1. ScAl2CON (space group R-3m, #166): DFT-r2SCAN volume per atom 11.1 Å³/atom
2. K2Fe4O7 (space group P-31m, #162): r2SCAN+U volume per atom 12.4 Å³/atom
3. spinel MgRh2O4: r2SCANh volume per atom 11.0 Å³/atom; vs measured: volume = 11.08 Å³/atom (diffraction)
4. Hg2CdZnS4 (space group I-42m, #121): r2SCAN+rVV10 volume per atom 23.7 Å³/atom
5. Mn3Fe20B6 (space group Fm-3m, #225): DFT-r2SCAN volume per atom 10.6 Å³/atom
6. Sc3AsS2 (space group P-3m1, #164): DFT-r2SCAN volume per atom 18.6 Å³/atom
7. Ag2CuSbTe4 (space group I-42m, #121): r2SCAN+rVV10 volume per atom 30.7 Å³/atom
8. Ta2Cu (space group I4/mcm, #140): DFT-r2SCAN volume per atom 15.8 Å³/atom